Calculated properties

1. Y6PtSe2S3 (space group C2/m), (001) surface, ending in half a plane of S over Y and Se: r²SCAN workfunction 3.62 eV
2. AgMn(PO<sub>4</sub>)<sub>2</sub>(001) (space group C2/m), top layer a half-occupied layer of Ag, then O, from the bulk band edges: r²SCAN electron affinity χ 6.06 eV
3. SrNb2O6 (space group P21/c), O vacancy, site 4e at 0.25 0.14 0.37: DD-RSH-CAM (remark: further charges may be stable) trap level E<sub>t</sub> − E<sub>v</sub> (2+/+) 4.92 eV, trap depth E<sub>c</sub> − E<sub>t</sub> (2+/+) 0.69 eV
4. YSc<sub>4</sub>O(010) (space group Cmcm), top layer Y, then Sc: r²SCAN scalar surface stress ½ Tr f (positive if tensile) 2.0 N/m
5. SnSO<sub>4</sub> (stannous sulfate) (space group P-1): r²SCAN+rVV10 E_above_hull 72 meV atom⁻¹, cohesive energy E<sub>c</sub> 4.49 eV/atom, density ρ 4.24 g/cc, DFT+SOC formation energy -1.493 eV/atom [experimental value: SnSO4 (Pnma): formation enthalpy = -887 kJ/mol, or -1.532 eV/atom (298.15 K); SnSO4 (orthorhombic, Pnma): density = 4.15 g/cm³ (298 K)]
6. ZrS<sub>3</sub> (zirconium trisulfide) (space group P2<sub>1</sub>/m), (102)-oriented surface, top layer S, then S, Zr, S, S, S and S, from the bulk band edges: HSE06 electron affinity χ 4.44 eV
7. cuprite cuprous oxide, interstitial cobalt (Co<sub>i</sub>) diffusion, +1 charge state, unpaired electrons: 2: r²SCAN (remark: The search reached its limit of time before it had tried every likely hop, so a lower path is likelier than usual) energy barrier for three-dimensional migration 0.67 eV
8. LaF<sub>3</sub> (lanthanum fluoride) (space group P6<sub>3</sub>cm), (11-20)-oriented surface, top layer a half-occupied layer of F, then F, from the bulk band edges: r²SCAN ionization potential 8.94 eV [experimental value: LaF3 (P-3c1): ionisation energy = 11.7 eV (film, ultraviolet photoemission threshold)]
9. Al5As3S3 (space group Pmm2), S on Al's site, site 1a at 0 0 0: DD-RSH-CAM trap level E<sub>t</sub> − E<sub>v</sub> (2+/+) 0.32 eV, trap depth E<sub>c</sub> − E<sub>t</sub> (2+/+) 2.35 eV, trap level E<sub>t</sub> − E<sub>v</sub> (+/0) 0.92 eV, donor ionization energy (+/0) 1.75 eV, acceptor ionization energy (0/−) 1.51 eV, trap depth E<sub>c</sub> − E<sub>t</sub> (0/−) 1.16 eV
10. HfZrSbP (space group P63mc), (10-10) surface, ending in Sb (out of HfZrSb) over HfZr (out of HfZrSb) and 2 P: r²SCAN surface energy σ 1.26 J/m^2
11. LiSrP3O9 (space group P-1), (011) surface, ending in Li over half a plane of O, SrO and O: r²SCAN surface energy σ 0.60 J/m^2
12. Heusler Ru<sub>2</sub>MnSi(111) (space group Fm-3m), top layer a half-occupied layer of Si, then Ru: r²SCAN workfunction 4.72 eV
13. alpha-silicon nitride (space group P31c), Be<sub>Si</sub> defect, 6c lattice site at (0.09, 0.83, 0.29) in reduced coordinates: r²SCAN with HSE06 band edges (remark: further charges may be stable) ZPL position for electron capture by a center of charge -1 4.28 eV, Franck–Condon relaxation energy on electron trapping by the -1 charge state 0.65 eV, average vibrational quantum for electron capture by a centre of charge -1 99 meV, Huang–Rhys factor S (lower bound, electron capture, q = -1) 6.5, classical barrier for nonradiative electron capture in the -1 charge state 5.11 eV, peak emission energy E<sub>em</sub> for electron capture at charge -1 (if radiative) 3.64 eV
14. ZrO<sub>2</sub> (zirconia) (space group Pca2<sub>1</sub>), Nb<sub>Zr</sub> defect: HSE06 photoluminescence linewidth at 300 K for recombination of a valence-band hole with the defect in charge state 0 0.65 eV
15. Ti<sub>4</sub>CrC<sub>5</sub>(10-110) (space group R-3m), top layer Ti<sub>4</sub>CrC<sub>5</sub>, then Ti<sub>4</sub>CrC<sub>5</sub>: r²SCAN surface relaxation Δz of the outer Ti atoms (relative to the slab center, outward positive) -0.06 angstrom, surface relaxation Δz of the outer Cr atoms (relative to the slab center, outward positive) -0.27 angstrom
16. SrZrF<sub>6</sub> (strontium hexafluorozirconate) (space group Cmme), Sr<sub>i</sub> defect, growth conditions most conducive to defect formation: r²SCAN with HSE06 band edges (remark: further charges may be stable) defect formation energy with E<sub>F</sub> halfway between the VBM and CBM -0.37 eV